tetragonal As5 Ca2 Cu6 (I4/mmm) / r2SCAN / cell volume per atom: 17.1 Å³/atom
NaBS2 (R-3c) / r²SCAN+rVV10 / cell volume per atom: 19.8 Å³/atom [lab value: volume = 20.65 Å³/atom (diffraction)]
tetragonal Cr1 O4 Pr1 (I4_1/amd) / HSE06 / cell volume per atom: 14.6 Å³/atom [lab value: volume = 14.45 Å³/atom (diffraction)]
orthorhombic As2 Ba1 Mg1 Sr1 (Cmc2_1) / r²SCAN+rVV10 / cell volume per atom: 30.1 Å³/atom
monoclinic Ca1 Cr1 La1 O6 V1 (Pc) / r²SCAN+rVV10 / cell volume per atom: 11.2 Å³/atom
monoclinic La2 Sn1 Te1 (C2/c) / r²SCAN+rVV10 / cell volume per atom: 34.9 Å³/atom
orthorhombic C2 K2 O4 (Pbam) / r2SCAN / cell volume per atom: 14.2 Å³/atom [lab value: volume = 14.35 Å³/atom (diffraction)]
cubic Nb1 Os1 Ta2 (Fm-3m) / r2SCAN / cell volume per atom: 16.6 Å³/atom
triclinic O11 V6 (P-1) / r²SCAN+U+rVV10 / cell volume per atom: 10.0 Å³/atom [lab value: volume = 10.00 Å³/atom (diffraction)]
trigonal Mg1 O9 Sr3 Ta2 (P-3m1) / r2SCAN / cell volume per atom: 12.8 Å³/atom
Li2W2O7 (P-1) / r²SCAN+U / cell volume per atom: 12.4 Å³/atom [lab value: volume = 12.26 Å³/atom (diffraction)]
orthorhombic Fe1 O4 Rh1 Zn1 (Imma) / r²SCAN+U / cell volume per atom: 10.9 Å³/atom
rhombohedral B1 Zr2 (R-3m) / r2SCAN / cell volume per atom: 18.8 Å³/atom
Zr5Sn3 (P63/mcm) / r2SCAN / cell volume per atom: 22.8 Å³/atom
hexagonal O2 S1 Sc2 (P6_3/mmc) / r2SCAN / cell volume per atom: 13.5 Å³/atom [lab value: volume = 13.43 Å³/atom (diffraction)]
Ba2CuScO4 (P4/mmm) / r2SCAN / cell volume per atom: 17.0 Å³/atom
BaLaF5 (C2/c) / r2SCAN / cell volume per atom: 16.5 Å³/atom
orthorhombic Cl2 Hf3 Nd2 O8 (Pbcn) / r²SCAN+rVV10 / cell volume per atom: 15.8 Å³/atom
monoclinic Ba1 F10 Zr2 (C2/c) / r2SCAN / cell volume per atom: 15.4 Å³/atom [lab value: volume = 14.96 Å³/atom (diffraction)]
monoclinic O5 P1 W1 (P2_1) / r²SCAN+U+rVV10 / cell volume per atom: 13.5 Å³/atom [lab value: O5 P1 W1 (Pna21): volume = 13.67 Å³/atom (diffraction)]
rhombohedral Na1 S2 Y1 (R-3m) / r2SCAN / cell volume per atom: 22.7 Å³/atom [lab value: volume = 22.49 Å³/atom (302 K, diffraction)]
rhombohedral Mn3 Ti3 V2 (R3m) / r2SCAN / cell volume per atom: 14.1 Å³/atom
orthorhombic In2 Rb3 Sb3 (Cmcm) / r²SCAN+rVV10 / cell volume per atom: 36.6 Å³/atom
orthorhombic In1 Sc1 Te3 (Cmc2_1) / r²SCANh / cell volume per atom: 34.3 Å³/atom